[PBEsol] In4Al4As3Sb5 (No. 25): volume = 29.3 Å³/atom
[revTPSS] AgBiO2 (No. 166): volume = 18.4 Å³/atom
[PBEsol] NiCu2Zn (No. 123), -1.5% uniaxial strain along [001]: volume = 11.4 Å³/atom; vs measured: unstrained NiCu2Zn (P4/mmm): volume = 12.01 Å³/atom (diffraction)
[r²SCAN] δ-TiH2 (Fm-3m): volume = 7.1 Å³/atom; vs measured: volume = 7.25 Å³/atom (diffraction)